DFT results

Task: estimate the r²SCAN+rVV10 result for MgGa2GeSb4 (I-42m).
Answer: volume 29.7 Å³ per atom

Q: What does r²SCAN+rVV10 give for KNaGa2Sb8 (Pmn21)?
A: The volume is 31.3 Å³ per atom.

Task: estimate the r2SCAN result for BeZnGe2As4 (I-42m).
Answer: volume 21.1 Å³ per atom

Task: estimate the r²SCAN+rVV10 result for Ca2AuBi (Fm-3m).
Answer: volume 26.7 Å³ per atom

Q: What does r²SCAN+rVV10 give for IrTe3 (Pca21)?
A: The volume is 25.2 Å³ per atom.

Task: estimate the LDA result for CaHf3B8 (P6/mmm).
Answer: volume 10.0 Å³ per atom

Task: estimate the r2SCAN result for ZnB2S4 (I-4).
Answer: volume 15.7 Å³ per atom

Q: What does r2SCAN give for DyTm3Hg4 (Im-3m)?
A: The volume is 24.4 Å³ per atom.

Q: What does r²SCAN+rVV10 give for Cu2InGaO4 (P-3m1)?
A: The volume is 12.1 Å³ per atom.

Task: estimate the r²SCAN+rVV10 result for ThZr6Ni7In3PbBi3 (R3).
Answer: volume 20.1 Å³ per atom

Task: estimate the r2SCAN result for PrH2 (Fm-3m).
Answer: volume 14.3 Å³ per atom
When it is measured, the volume is 13.80 Å³/atom (diffraction).

Task: estimate the r²SCAN+rVV10 result for ScZrTi (P-6m2).
Answer: volume 21.0 Å³ per atom